DFT results

- Mg5Zn6 in Cmmm, (111) surface: r²SCAN surface energy 0.79 J m⁻²
- MgNiMn3O8 in P6_3mc, #186: r²SCAN+U calculated smallest direct gap 1.83 eV
- FePd6Au in Fm-3m, (111) surface: RPBE energy of hydrogen adsorption with the revised Perdew–Burke–Ernzerhof (RPBE) functional -0.46 eV, energy of sulfur adsorption with the revised Perdew–Burke–Ernzerhof (RPBE) functional -1.33 eV, hydrogen adsorption energy minus sulfur adsorption energy calculated with the RPBE functional 0.87 eV
- orthorhombic SrErAuSe$_{3}$ in Cmcm: HSE (remark: 4f levels left out) calculated bandgap 2.01 eV
- Co16Ru47Zn in Cm: r²SCAN volume 12.8 A^3/atom
- beta-TaON, start: HSE06: G0W0@HSE06 smallest direct quasiparticle gap from G0W0 on top of HSE06 3.56 eV, minimum direct gap minus fundamental gap (G0W0 on HSE06) 0.21 eV; vs expt.: smallest direct gap = 2.67 eV (powder, optical)
- monoclinic Ca$_{2}$Sn$_{3}$O$_{8}$ in C2/m: HSE calculated smallest direct gap 4.59 eV, calculated band gap with SOC 4.32 eV
- monoclinic Cu$_{2}$SiTe$_{3}$ in Cc, (010) face: r²SCAN+rVV10 (remark: a learned potential puts a cut that couldn't be used 0.06 J/m² lower) depth of the conduction band minimum below the vacuum level in semilocal DFT 4.20 eV, semilocal ionization energy 4.61 eV
- marcasite FeTe2 in Pnnm, Pt on Fe's site: the study of a defect (r²SCAN, against HSE06's band edges) E$_{form}$ (mid-gap Fermi level, growth conditions favoring the defect) 0.99 eV
- tetragonal PbIF in P4/nmm: the RPA on parting layers (on PBEsol's orbitals, with r²SCAN+rVV10's spacing and relaxation) RPA exfoliation energy 13.0 meV/Å^2
- monoclinic Na$_{2}$Y$_{2}$B$_{2}$TeO$_{10}$ in P2$_{1}$/c: r²SCAN E$_{form}$ -2.65 eV atom⁻¹
- monoclinic CaLuF$_{5}$ in C2/c: HSE calculated bandgap 8.63 eV
- PrGaO3 in Pnma: r²SCAN E$_{form}$ -2.91 eV atom⁻¹
- monoclinic CdZn$_{2}$Se$_{3}$ in Cc, P atom occupying a Se lattice site (P$_{\mathrm{Se}}$): the study of a defect (r²SCAN+rVV10, against HSE06's band edges, with one trapped carrier's self-interaction removed) E$_{form}$ (mid-gap Fermi level, growth conditions favoring the defect) 0.59 eV
- orthorhombic Mn$_{3}$Fe in Pmmm, (110) face: r²SCAN r²SCAN adsorption energy of O -1.43 eV, r²SCAN adsorption energy of C 1.81 eV, r2SCAN adsorption energy of C relative to that of O 3.24 eV
- SrCa(O2)2 in P4/mmm: r²SCAN total magnetic moment per atom 0.00 μB per atom